Simulation summary

| formula | space group | case | theory | remark | result | expt. |
|---|---|---|---|---|---|---|
| Ni₇Co₂Fe₂Mn | #47 | biaxially strained by -3% in the (001) plane, cell otherwise fixed | DFT (PBE) | - | DOS within ~0.4 eV of E_F 0.878 states/eV per atom; spin polarisation in the vicinity of the Fermi level -28.11 %; maximum local spin moment 3.001 Bohr magnetons; mean biaxial stress (tension positive) -14.54 GPa | - |
| CsPbClBr2 | P4/mmm | at 0.5 GPa | DFT (PBE) | - | mean atomic volume 40.3 Å^3/atom | - |
| Zr₃HfO₈ | #12 | - | DFT (PBEsol) | - | calculated E_gap 3.37 eV | - |
| Cd₂AsCl | #156 | - | AM05 | - | arithmetic mean of the Voigt and Reuss shear moduli 7.25 GPa; polycrystalline Young's modulus (Hill) 20.06 GPa; elastic constant C11 60.74 GPa; elastic constant C12 48.57 GPa; elastic constant C13 15.41 GPa; elastic constant C33 25.21 GPa | - |
| TaMo | R-3m | - | SCAN | - | calculated E_gap 0.00 eV | - |
| WC-type NbN | P-6m2 | +2% biaxial strain in the (0001) plane, other dimensions held | DFT (PBEsol) | without LO-TO splitting | top zone-centre optical mode 511 cm^-1 | - |
| SrHfCO | R3m | -2.4% biaxial strain in the (0001) plane, other dimensions held | DFT (PBE) | - | mean nearest-neighbour (NN) spacing 2.332 Å; shortest Hf nearest-neighbour distance 2.195 Å; maximum first-shell bond length around hafnium 2.391 Å | - |
| Ga₅InP₆ | #8 | +1.5% (001) biaxial strain | DFT (PBE) | - | maximum first-shell bond length around phosphorus 2.558 Å; out-of-plane strain normal to (001) -1.206 % | - |
| W3Mo5 | Cmm2 | - | EAM (force field) | - | arithmetic mean of the Voigt and Reuss shear moduli 136.5 GPa; polycrystalline Young's modulus (Hill) 353.0 GPa; Poisson's ratio (Hill) 0.293; longitudinal wave velocity of the polycrystalline aggregate 5.858 km/s; speed of sound (shear waves, polycrystal) 3.170 km/s; Debye temperature Θ_D from the average sound velocity 420.1 K | - |
| HgPb₃Te₄ | #160 | - | DFT (PBE) | - | mean atomic volume 44.8 Å^3/atom | - |
| FeCl₂ | - | 2D sheet | DFT (PBE) | - | E_vac − E_F 5.46 eV | - |
| SbI₃ | - | 2D sheet, strained -1.6% along both in-plane axes | DFT-LDA | - | E_strain 2.403 meV/atom; average in-plane stress σ_2D (+ tensile, − compressive) -0.459 N/m | - |
| Sn3Ge4Si3 | R3m | - | GFN1-xTB (tight binding) | without LO-TO splitting | top zone-centre optical mode 396 cm^-1 | - |
| 2H-Ge | - | +3.6% (101̄0) biaxial strain | PET-OMat-S (machine-learned potential) | - | mean atomic volume 25.4 Å^3/atom | unstrained Ge (Fd-3m): volume 22.63 Å³/atom (298 K, diffraction) |
| TiSiO4 | F-43m | on the lattice of HfSiO4 | DFT (PBEsol) | - | mean nearest-neighbour (NN) spacing 1.714 Å; mean bond length between the Ti site and its 4 nearest neighbours 1.868 Å | - |
| Ni₆Pt₂GeSi₇ | #6 | 5 GPa | DFT (PBEsol) | - | DOS within ~0.4 eV of E_F 0.293 states/eV per atom | - |
| GaIrTh | #189 | - | LAK | - | DOS within ~0.2 eV of E_F 0.559 states/eV per atom | - |
| AlGaBP₃ | #20 | - | DFT (PBE) | - | cell parameter a 5.236 Å; unit-cell edge length b 15.42 Å; c-axis length 5.146 Å; volumetric mass density 3.204 g cm⁻³; mean nearest-neighbour (NN) spacing 2.135 Å; shortest P nearest-neighbour distance 2.015 Å | - |
| NbBiSr₂O₆ | #123 | - | DFT-LDA | doubtful: it includes the strain energy of another functional's geometry | ΔE_f -2.61 eV atom⁻¹ | - |
| SnInAg₉Sb | #99 | - | SevenNet-l3i5 (machine-learned potential) | - | ΔE_f 0.00 eV atom⁻¹ | - |
| ZrHf₅N₆ | #10 | - | PET-MAD-S 1.6 (machine-learned potential) | - | mean atomic volume 11.7 Å^3/atom | - |
| AlAg₆Sb | #25 | - | r2SCAN+rVV10 | doubtful: it includes the strain energy of another functional's geometry | ΔE_f 0.03 eV atom⁻¹ | - |
| ZnNiMg₄Ge₂ | #164 | - | DFT (PBE) | - | mean atomic volume 19.0 Å^3/atom | - |
| matlockite-type BaFI | #129 | - | DFT (PBE) | - | calculated minimum direct band gap 4.081 eV | - |
| rutile SnO₂ | #136 | uniaxial ε_[001] = +2%, ε_⊥ = 0 | SevenNet-l3i5+D3(BJ) (machine-learned potential) | without LO-TO splitting | top zone-centre optical mode 723 cm^-1 | unstrained SnO2 (rutile, P42/mnm): highest zone-centre phonon 776 cm⁻¹ (B2g Raman) |
| Mg3Zn2O5 | C2/m | - | HSE06@PBE | - | calculated minimum direct band gap 4.569 eV | - |
| NaCl-type CsBr | - | 1 GPa | DFT (PBEsol) | - | mean atomic volume 43.5 Å^3/atom | - |
| ScInN2 | Pmn21 | - | DFT (PBEsol) | - | speed of sound (shear waves, polycrystal) 2.952 km/s; Debye temperature Θ_D from the average sound velocity 402.7 K | - |
| CdNiMn₂Sb₂ | #160 | - | MACE-MPA-0 (machine-learned potential) | - | arithmetic mean of the Voigt and Reuss shear moduli 14.57 GPa; polycrystalline Young's modulus (Hill) 39.21 GPa; elastic constant C11 80.56 GPa; elastic constant C12 37.40 GPa; elastic constant C13 29.34 GPa; elastic constant C33 46.35 GPa | - |
| Al₄Ga₂NAs₅ | #156 | - | DFT (PBEsol) | - | ΔE_f -0.30 eV atom⁻¹ | - |
| SnCd₇ | #123 | strained +1.5% in shear between [001] and [100] | DFT (PBEsol) | doubtful | E_strain -0.219 meV/atom | - |
| Zn2SSe | P3m1 | +2% biaxial strain in the (0001) plane | HSE06 hybrid DFT | - | calculated minimum direct band gap 2.499 eV | - |